First-principles data

[r²SCAN+rVV10, from the optical spectrum] CaPtN [P4/mmm]: Drude plasma frequency = 5.75 eV
[r²SCAN] AgZnScSe3 [R3m, no. 160]: density ρ = 5.17 g/cc, energy above the lowest-energy combination of other phases = 30 meV/atom, crystal binding energy relative to isolated atoms = 3.77 eV atom⁻¹
[r²SCAN] Li2Pt3Cd7 [P-3m1, no. 164]: net magnetic moment μ = 0.0 μB per atom
[PBEsol] LiNbO3-type MgTiO3 [R3c, no. 161]: volume = 10 Å³/atom [measured: MgTiO3 (R-3): volume 10.26 Å³/atom (diffraction)]